| Compound | Space group | Theory | Remark | Computed band gap [eV] | experimental value |
|---|---|---|---|---|---|
| Tl₄CaCl₆ | No. 167 | HSE06 | - | 4.26 | - |
| AgZnInSe3 | Cm | HSE06 | - | 0.92 | - |
| RbNdS2 | R-3m | HSE06 | 4f levels left out | 3.13 | - |
| BaZr(BO₃)₂ | No. 167 | HSE06 | - | 6.03 | - |
| Pb₂SbI | No. 166 | HSE06 | - | 0.16 | - |
| Y3GaS6 | Cmc21 | DD-r2SCANH with spin-orbit coupling | - | 3.53 | band gap = 2.88 eV (powder, optical absorption edge) |
| MnV2O5 | Cmcm | HSE06 | - | 2.34 | - |
| CaAuSn | No. 44 | r2SCAN | - | 0.00 | - |
| Li10Zn4O9 | P42/nmc | PBE0 | - | 4.88 | - |
| Sn₁₁RuO₂₄ | No. 47 | HSE06 | - | 2.37 | - |
| Zr₈Mo₄SbO₂₀(PO₄)₇ | No. 1 | HSE06 | - | 4.81 | - |
| Ba₂CdAs₂ | No. 36 | an optimally tuned hybrid with spin-orbit coupling | - | 1.08 | - |